Zn3CdTe3Se [R3m] / PET-OMAD-S (machine-learned potential) / cell volume per atom 28.0 Å^3/atom
ordered NiP0.5As0.5 [P-6m2, #187] / DFT-PBEsol / cell volume per atom 13.0 Å^3/atom
ordered Mg0.25Zn0.75Ge0.5Si0.5N2 [P1, #1] / DFT-PBEsol / cell volume per atom 10.9 Å^3/atom
Pt2Bi3Sb [R-3, #148] / DFT-r2SCAN / cell volume per atom 25.1 Å^3/atom
MnP-type CoP / vdW-DF2 / cell volume per atom 12.8 Å^3/atom [measured: volume 11.66 Å³/atom (diffraction)]
LaBiAl2O6 [R3, #146] / MACE-MPA-0 (machine-learned potential) / cell volume per atom 11.4 Å^3/atom
In3GaS4 [Cm] / DFT (LDA) / cell volume per atom 23.9 Å^3/atom
AuCu3-type LuGa3 / MACE-MPA-0 (machine-learned potential) / cell volume per atom 18.6 Å^3/atom [measured: volume 18.11 Å³/atom (diffraction)]
SnSi5C2 [P-42m] / DFT-PBE / cell volume per atom 16.1 Å^3/atom
BaSn [Cmcm, #63] / PET-OMat-S (machine-learned potential) / cell volume per atom 40.8 Å^3/atom [measured: volume 38.53 Å³/atom (diffraction)]
ScNbGa2 [P4/mmm, #123] / DFT-PBEsol / cell volume per atom 16.9 Å^3/atom
ordered Cd0.5Zn0.5S0.5Se0.5 [R3m, #160] / Stillinger-Weber (force field) / cell volume per atom 23.8 Å^3/atom
rutile SnO2 / WC / cell volume per atom 12.6 Å^3/atom [measured: volume 11.91 Å³/atom (diffraction)]
LaH2F [P6/mmm, #191] / DFT-PBEsol / cell volume per atom 17.1 Å^3/atom
W2MoSi6 [C222, #21] / PET-OMat-S+D3(BJ) (machine-learned potential) / cell volume per atom 13.1 Å^3/atom
rhombohedral Sb [R-3m] / PET-MAD-S 1.6 (machine-learned potential) / cell volume per atom 31.7 Å^3/atom [measured: volume 30.20 Å³/atom (diffraction)]
chalcopyrite CuInS2 [I-42d] / PET-OMAD-S+D3(BJ) (machine-learned potential) / cell volume per atom 20.1 Å^3/atom [measured: volume 21.20 Å³/atom (diffraction)]
NbAsBr [Cm] / MACE-MPA-0 (machine-learned potential) (remark: doubtful: it relaxed to a cell whose proportions differ from the given one's by over 8%) / cell volume per atom 23.8 Å^3/atom
NbWS2Se2 [Pm, #6] / GFN1-xTB (tight binding) / cell volume per atom 17.3 Å^3/atom
ordered In0.5Al0.5As [Cm, #8] / DFT-PBEsol / cell volume per atom 25.4 Å^3/atom
CeTiS2 [R-3m, #166] / MACE-MPA-0 (machine-learned potential) / cell volume per atom 18.7 Å^3/atom
ordered Al0.5Ga0.5N [P-4m2, #115] / DFT-PBEsol / cell volume per atom 10.9 Å^3/atom
BaFe2OS2 [Pmmn, #59] / SevenNet-0 (machine-learned potential) / cell volume per atom 22.7 Å^3/atom
ordered Sn0.5Si0.5O2 [C2221, #20] / DFT-PBEsol / cell volume per atom 16.3 Å^3/atom
BiSb3Se2Te3S [Cm, #8] / PBE+D3(BJ) / cell volume per atom 29.1 Å^3/atom
MnCoBi2Sb2 [Pm, #6] / DFT-PBE / cell volume per atom 23.1 Å^3/atom
SnPbSi4C5Ge [Cm, #8] / DFT (LDA) / cell volume per atom 13.2 Å^3/atom
ordered Cs2Na0.5Li0.5CoF6 [R3m, #160] / MACE-MPA-0 (machine-learned potential) / cell volume per atom 18.0 Å^3/atom
PbSiGe6 [Amm2, #38] / GFN1-xTB (tight binding) / cell volume per atom 26.0 Å^3/atom
Zr6GaTe2 [P-62m, #189] / DFT-PBEsol / cell volume per atom 21.2 Å^3/atom
CaCo2As2 [I4/mmm, #139] / DFT-PBE / cell volume per atom 16.6 Å^3/atom
YSc2InN4 [I-4m2, #119] / PET-MAD-S 1.6 (machine-learned potential) / cell volume per atom 12.6 Å^3/atom